## Sn2ZnBr6 (Cm, monoclinic)
r2SCAN with the gap of HSE06, with independent particles results
film's extinction coefficient k at 193 nm: 1.51
film's refractive index n at 193 nm: 1.68

## V2O5 (Ama2, orthorhombic)
GW (G0W0 from r2SCAN) results
calculated band gap: 2.92 eV
measured: V2O5 (Pmmn): optical gap 2.31 eV (powder, diffuse reflectance)

## Sr7CaIr2O12 (R32)
r2SCAN results
shear modulus: 55 GPa
Young's modulus: 141 GPa

## Zn4SiO6 (I-42d)
HSE06 results
calculated least direct gap: 3.79 eV
density: 4.79 g/cm³
energy above competing phases: 45 meV/atom